compound & space group & system & experiment & functional & remark & result \\
\hline
Nb-Ru-Al compound NbRu$_2$Al & Fm-3m, No. 225 & uniaxial strain ∥ [111]: +1% & - & PBEsol+DMFT & - & computed band gap 0.0 eV \\
LiScNiGe (lithium scandium nickel germanide) & F-43m, No. 216 & - & - & WC & - & formation enthalpy -0.7 eV/atom \\
Tl$_2$PBi & I-42d, No. 122 & - & - & PET-OMAD-S (machine-learned potential) & metallic, and in good metals electrons carry most of the heat; the lattice part leaves out scattering by electrons, so may be too high & minimum optical phonon frequency ω$_{min}$ at the Γ point (imaginary modes negative) 17.58 cm⁻¹; κ$_l$,avg (300 K) 0.519 W m⁻¹ K⁻¹; phonon thermal conductivity κ$_{ph}$ in the plane normal to c at 300 K 0.548 W m⁻¹ K⁻¹; c-axis lattice thermal conductivity at 300 K 0.460 W m⁻¹ K⁻¹; directionally averaged lattice thermal conductivity at 300 K without isotope scattering 0.519 W m⁻¹ K⁻¹ \\
Mg$_3$HgO$_4$ (magnesium mercury oxide) & Cmmm, No. 65 & - & - & PBEsol & - & Hill shear modulus 57.15 GPa; VRH Young's modulus 151.9 GPa; polycrystalline Poisson's ratio ν (Hill average) 0.329; isotropic aggregate V$_P$ 5.875 km s⁻¹; transverse acoustic velocity v$_T$ in polycrystalline form 2.966 km s⁻¹ \\
Cu$_3$NCl$_2$I & Pm, No. 6 & - & - & LDA & - & mean atomic volume 19 Å^3/atom \\
BaAu$_2$SiSe$_4$ & I222, No. 23 & - & - & PET-MAD-S 1.6 (machine-learned potential) & - & formation enthalpy -0.9 eV/atom \\
BaCdO$_2$ (barium cadmium oxide) & P3$_1$21, No. 152 & - & - & PBEsol0 & - & computed band gap 3.7 eV \\
Hg$_4$C$_4$PN$_7$ & P1, No. 1 & - & - & LDA & doubtful: it includes the strain energy of another functional's geometry & mixing enthalpy with respect to P21/c HgCN$_2$ and P21/c HgCP$_2$ -31.87 meV atom⁻¹ \\
Zn$_3$Te$_2$Cl$_2$ & I2$_1$3, No. 199 & - & - & PBEsol+D3 & - & Hill shear modulus 13.56 GPa; VRH Young's modulus 36.31 GPa; second-order elastic constant C$_{11}$ 58.64 GPa; second-order elastic constant C$_{12}$ 27.09 GPa; second-order elastic constant C$_{44}$ 12.25 GPa \\
BeGeN$_2$ & I-42d, No. 122 & (100)-plane biaxial strain: -0.8% & - & PET-MAD-S 1.6 (machine-learned potential) & - & κ$_l$,avg (300 K) 80.77 W m⁻¹ K⁻¹; phonon thermal conductivity κ$_{ph}$ in the plane normal to c at 300 K 79.79 W m⁻¹ K⁻¹; c-axis lattice thermal conductivity at 300 K 82.74 W m⁻¹ K⁻¹; directionally averaged lattice thermal conductivity at 300 K without isotope scattering 98.84 W m⁻¹ K⁻¹ \\
hexagonal MoTe$_2$ & - & (0001)-plane biaxial strain: -1% & unstrained MoTe2 (P63/mmc): volume = 24.96 Å³/atom (diffraction) & r2SCAN+rVV10 & - & mean atomic volume 25 Å^3/atom \\
Rb3YCl6 & R-3 & - & - & LDA & - & second-order elastic constant C$_{11}$ 39.34 GPa; second-order elastic constant C$_{12}$ 25.41 GPa; second-order elastic constant C$_{13}$ 12.61 GPa; second-order elastic constant C$_{33}$ 16.38 GPa; second-order elastic constant C$_{44}$ 0.27 GPa \\